Computed values

DFT-r2SCAN run on KB4CN3 in No. 187 finished: B0 = 94 GPa
DFT-r2SCAN run on Na2DyReO6 in P21/c finished: B0 = 99 GPa
DFT-r2SCAN run on Ir2Cu3 in No. 164 finished: B0 = 227 GPa
DFT-r2SCAN run on WRu2Os in No. 63 finished: B0 = 355 GPa
r2SCAN+rVV10 run on Hf2O3Te in No. 54 finished: B0 = 77 GPa
r2SCAN+rVV10 run on Bi2Te3 (bismuth telluride) in No. 164 finished: B0 = 28 GPa; vs experiment: Bi2Te3 (R-3m): bulk modulus = 28.1 GPa (powder, equation-of-state fit below 3.2 GPa)
r2SCAN+rVV10 run on Th2GeC in No. 166 finished: B0 = 119 GPa
DFT-r2SCAN run on AgMg2AlS4 in I-4 finished: B0 = 65 GPa